zinc-blende AlAs (F-43m), at 4 GPa
functional: PBEsol0
calculated smallest direct gap: 3.628 eV
experiment: AlAs (F-43m) at ambient pressure: smallest direct gap 3.13 eV

trigonal Ga₂AlN₃ (P3m1, no. 156), (0001) biaxial strain, ε = +0.5%
functional: HSE06@PBE
calculated smallest direct gap: 3.408 eV
experiment: Ga2AlN3 (alloy, P63mc): band gap 4.09 eV (film, photoluminescence peak)

rhombohedral ZnSiN₂ (R3m, no. 160)
functional: revPBE
formation energy: -0.3 eV per atom

tetragonal In₂Cu (P4/mmm, no. 123), 20 GPa
functional: SCAN
remark: doubtful: it includes the strain energy of another functional's geometry
enthalpy relative to the Fm-3m structure: 136.7 meV/atom

hexagonal La₅AgPb₃ (P6₃/mcm, no. 193), under biaxial strain of +2.4% in the (10-10) plane, other dimensions fixed
functional: DFT (r2SCAN)
energy relative to the unstrained cell: 11.63 meV/atom
mean in-plane stress, positive in tension: 2.318 GPa

rhombohedral PtNiCu₃ (R3m, no. 160), (0001) biaxial strain, ε = +3%
functional: EAM (force field)
volume: 13 Å³ per atom

rhombohedral Pb₂CGe (R3m, no. 160)
functional: DFT-PBE
density of states within about 0.2 eV of the Fermi level: 0.427 states/eV per atom
mean Fermi velocity: 8.107 10⁵ m/s

orthorhombic OsPAs (Pmn2₁, no. 31)
functional: DFT (r2SCAN)
mean electron effective mass: 0.77 electron masses

theta-TaN (P-6m2), +1.5% biaxial strain in the (0001) plane
functional: SevenNet-0 (machine-learned potential)
volume: 11 Å³ per atom
experiment: unstrained TaN (P-6m2): volume 10.78 Å³/atom (diffraction)

orthorhombic TiVO₄ (Cmmm, no. 65)
functional: CHGNet 0.3.0 (machine-learned potential)
volume: 11 Å³ per atom

monoclinic Pb₂SnTiO₆ (Pm, no. 6)
functional: MACE-MPA-0 (machine-learned potential)
volume: 14 Å³ per atom

C15 KBi₂
functional: DFT (r2SCAN)
formation energy: -0.3 eV per atom

monoclinic ZrSi₅N₈ (Pm, no. 6), keeping the GeSi₅N₈ lattice
functional: vdW-DF-C09
remark: doubtful
mean electron effective mass: 1.07 electron masses

tetragonal CaSrZr₂O₆ (P4/mmm, no. 123)
functional: DFT-PBE
calculated band gap: 3.3 eV

Cs4CdMn3F12 (R-3m)
functional: DFT (r2SCAN)
largest spin moment on one atom: 4.600 μB

WSeTe, two-dimensional crystal
functional: RPBE
ionization potential: 4.7 eV

ZrPtS4 (C2/m)
functional: PBE+D3(BJ)
hole mass (harmonic mean over directions): 0.914 m_e
shear modulus (Hill average): 20.15 GPa
Young's modulus (Hill average): 51.50 GPa
Poisson's ratio (Hill average): 0.278

cubic NiSi₂ (Fm-3m, no. 225)
functional: DFT (LDA)
volume: 13 Å³ per atom
experiment: volume 13.17 Å³/atom (diffraction)

orthorhombic Cu2GeSe3 (Imm2), -1% biaxial strain in the (001) plane
functional: PBE+D3
density of states within about 0.2 eV of the Fermi level: 0.141 states/eV per atom

monoclinic MgSn₃O₄ (Pm, no. 6), 2 GPa
functional: DFT (r2SCAN)
calculated smallest direct gap: 1.194 eV

tetragonal CaSn₂Pb (P4/mmm, no. 123), keeping the LaSn₂Pb lattice
functional: DFT (LDA)
remark: doubtful
density of states within about 0.2 eV of the Fermi level: 0.369 states/eV per atom
mean Fermi velocity: 5.387 10⁵ m/s

Ca2Cl3Br (P3m1)
functional: PBE+D3(BJ)
bulk modulus: 17 GPa

tetragonal Co₂NiSi₆ (I4/mmm, no. 139)
functional: DFT (r2SCAN)
density of states within about 0.2 eV of the Fermi level: 0.234 states/eV per atom

Al
functional: LAK
density of states within about 0.2 eV of the Fermi level: 0.343 states/eV per atom
mean Fermi velocity: 15.49 10⁵ m/s

zinc-blende SiGe (F-43m, no. 216), under biaxial strain of +1.6% in the (001) plane, other dimensions fixed
functional: HSE06@PBE
calculated band gap: 1.0 eV
experiment: Si0.5Ge0.5 (alloy, amorphous): optical gap 1.45 eV (film, hydrogenated a-Si,Ge:H, about 50 at.% Ge, glow discharge, Tauc plot)

orthorhombic Hg₄Se₃Te (Pmm2, no. 25)
functional: DFT (LDA)
remark: without LO-TO splitting
highest zone-center phonon frequency: 178 cm⁻¹

monoclinic Al₆P₂As₃Sb (Cm, no. 8), +1.6% uniaxial deformation along [001], cell otherwise fixed
functional: DFT-PBE
hole mass (harmonic mean over directions): 0.280 m_e
energy relative to the unstrained cell: 2.623 meV/atom
uniaxial stress, positive in tension: 2.205 GPa

rhombohedral HfTa₄C₅ (R-3m, no. 166)
functional: DFT (r2SCAN)
remark: doubtful: it includes the strain energy of another functional's geometry
formation energy: -0.8 eV per atom

orthorhombic Ag₇In₅ (Imm2, no. 44), under uniaxial strain of +0.8% in the [100] direction
functional: PET-OMat-S (machine-learned potential)
energy relative to the unstrained cell: 0.134 meV/atom
uniaxial stress, positive in tension: 0.274 GPa

monoclinic BiScN₂ (C2/m, no. 12)
functional: PET-OMat-S (machine-learned potential)
shear modulus (Hill average): 86.26 GPa
Young's modulus (Hill average): 212.6 GPa
Poisson's ratio (Hill average): 0.233
longitudinal speed of sound in a polycrystal: 5.506 km/s
transverse speed of sound in a polycrystal: 3.251 km/s
elastic Debye temperature: 441.4 K

orthorhombic Y₃GeN₃O₂ (Fmm2, no. 42), keeping the La₃GeN₃O₂ lattice
functional: DFT-PBEsol
remark: doubtful: a control may not isolate what it is meant to, or may not be quite as described
calculated band gap: 2.5 eV

rhombohedral NaNbO₃ (R3m, no. 160)
functional: DFT-PBE
calculated band gap: 2.6 eV
experiment: NaNbO3 (Pbcm): band gap 3.48 eV